monoclinic LiPaUO₆ (lithium protactinium uranium oxide) [C2/c] / DFT (r2SCAN) / volume per atom: 12 Å3/atom
tetragonal intermetallic Sc₃Ni₄Pd₈In [I4/mmm] / DFT (r2SCAN) / volume per atom: 15 Å3/atom
Mo4Fe4GeSi3 [Pmn21] / DFT-PBEsol / volume per atom: 13 Å3/atom
rhombohedral ZnNi₃S₄ (zinc nickel sulfide) [R3m] / r²SCAN+rVV10 / volume per atom: 15 Å3/atom
monoclinic LaRuSiO₅ [C2/c] / r²SCAN+rVV10 / volume per atom: 12 Å3/atom
Zr2TiBi [I4/mcm] / DFT (r2SCAN) / volume per atom: 22 Å3/atom
TiW2O6 [P-421m] / r²SCAN+U / volume per atom: 11 Å3/atom
tetragonal In₂WN₄ (indium tungsten nitride) [P4₁22], no spin / DFT (r2SCAN) / volume per atom: 13 Å3/atom
ScZrMn3Co [Cm] / DFT (r2SCAN) / volume per atom: 15 Å3/atom
MnCuZnP2 [Pmc21] / r²SCAN+rVV10 / volume per atom: 16 Å3/atom
trigonal HfTiSbTe₆ [P312], no spin / r²SCAN+rVV10 / volume per atom: 31 Å3/atom
monoclinic intermetallic MoCo [P2₁/m] / DFT (r2SCAN) / volume per atom: 13 Å3/atom
triclinic Zn₂Au₂O₃ (zinc gold oxide) [P1̄] / DFT (r2SCAN) / volume per atom: 13 Å3/atom
BiAlO3 [Pna21] / DFT (r2SCAN) / volume per atom: 15 Å3/atom
orthorhombic Ni₆SiB [Pmc2₁] / DFT (r2SCAN) / volume per atom: 10 Å3/atom
cubic La₃Rh₃Sb₄ (lanthanum rhodium antimonide) [I4̄3d] / DFT (r2SCAN) / volume per atom: 25 Å3/atom
orthorhombic Li₂MnN₂ (lithium manganese nitride) [Ibam] / DFT (r2SCAN) / volume per atom: 10 Å3/atom
trigonal BeZnSnAs₂Po [P3m1] / r²SCAN+rVV10 / volume per atom: 25 Å3/atom
scheelite-type barium molybdate / DFT (r2SCAN) / volume per atom: 17 Å3/atom; vs experiment: volume 16.67 Å³/atom (298 K, diffraction)
Li22Mg5Mn4N18 [P1] / r²SCANh / volume per atom: 10 Å3/atom
triclinic CuGaGeP₃ [P1] / r²SCAN+rVV10 / volume per atom: 19 Å3/atom
monoclinic B₁₇C₅ [C2] / DFT (r2SCAN) / volume per atom: 7 Å3/atom
orthorhombic LaSc₂NbS₆ (lanthanum scandium niobium sulfide) [Cmcm], no spin / r²SCAN+rVV10 / volume per atom: 23 Å3/atom
monoclinic YHfGe₂N₅ [P2₁/m] / DFT (r2SCAN) / volume per atom: 13 Å3/atom